Computed values

1T-PtSe2 (space group P-3m1) by DFT (LDA) → density of states within about 0.4 eV of the Fermi level 0.264 states/eV per atom
trigonal Sn2InPd2Au (space group P-3m1) by DFT (PBEsol) → energy of formation -0.30 eV per atom
fergusonite yttrium niobate by DFT (PBEsol) → lattice constant a 6.998 Å, lattice constant b 10.91 Å, lattice constant c 5.057 Å [measured: a = 7.645, b = 10.999, c = 5.317 Å (structure refinement by Weitzel & Schröcke, on the paper's own axes)]
orthorhombic BiGaIr2Nb2 (space group Fdd2), substitutional Ni impurity at the Ir site, 1 out of 8 by DFT (r2SCAN) → computed widest gap near the Fermi level 0.714 eV, computed gap between filled and empty levels 0.000 eV